Formula & Space group & System & Theory & Remark & Result & experimental value \\
\hline
orthorhombic SiS$_2$ & No. 72 & - & HSE06+D3 & - & calculated largest energy gap near the Fermi level 4.139 eV; calculated E$_{gap}$ (HOMO-LUMO) 4.139 eV & - \\
orthorhombic SrSnO$_3$ & No. 62 & indium at the tin position, 1 out of 8 & vdW-DF & - & calculated largest energy gap near the Fermi level 2.123 eV; calculated E$_{gap}$ (HOMO-LUMO) 0.000 eV & undoped SrSnO3 (orthorhombic perovskite, Pnma): band gap 4.27 eV (indirect) \\
InAl3AsSb3 & P1 & neutral Al vacancy (site 3 of 3), 32-atom cell & HSE & - & calculated largest energy gap near the Fermi level 0.881 eV; calculated E$_{gap}$ (HOMO-LUMO) 0.000 eV & - \\
SrBiBS$_4$ & No. 2 & - & r²SCAN & - & calculated largest energy gap near the Fermi level 2.115 eV; calculated E$_{gap}$ (HOMO-LUMO) 2.115 eV & - \\
YWN$_3$ & No. 6 & - & DD-RSH-CAM & - & calculated largest energy gap near the Fermi level 2.191 eV; calculated E$_{gap}$ (HOMO-LUMO) 2.191 eV & - \\
KThCuS$_3$ & No. 63 & - & vdW-DF2 & - & calculated largest energy gap near the Fermi level 2.094 eV; calculated E$_{gap}$ (HOMO-LUMO) 2.094 eV & band gap 2.95 eV (optical measurement) \\
Na$_2$CaSnBr$_6$ & No. 146 & neutral sodium vacancy (site 1 of 2), 30-atom host supercell & SCAN+rVV10 & - & calculated largest energy gap near the Fermi level 3.176 eV; calculated E$_{gap}$ (HOMO-LUMO) 0.346 eV & - \\
CuAlSTe & No. 9 & - & DD-RSH-CAM & - & calculated largest energy gap near the Fermi level 2.928 eV; calculated E$_{gap}$ (HOMO-LUMO) 2.928 eV & - \\
GdH$_2$O$_2$Cl & No. 11 & neutral hydrogen vacancy (site 2 of 2), 24-atom host supercell & DD-r2SCANH & doubtful & calculated largest energy gap near the Fermi level 3.935 eV & - \\
K$_2$MoO$_3$S & No. 2 & - & GGA-PBEsol & doubtful: it relaxed to a cell whose proportions differ from the given one's by over 8% & calculated largest energy gap near the Fermi level 2.908 eV; calculated E$_{gap}$ (HOMO-LUMO) 2.908 eV & - \\
Ca$_4$Bi$_6$O$_{13}$ & No. 6 & - & GW (G₀W₀@r2SCAN) & - & calculated largest energy gap near the Fermi level 3.033 eV; calculated E$_{gap}$ (HOMO-LUMO) 3.033 eV & Ca4Bi6O13 (Amm2): band gap 2.82 eV (powder, diffuse reflectance) \\
WN$_2$ & No. 227 & - & GW (G₀W₀@PBEsol) & - & calculated largest energy gap near the Fermi level 1.327 eV; calculated E$_{gap}$ (HOMO-LUMO) 1.327 eV & - \\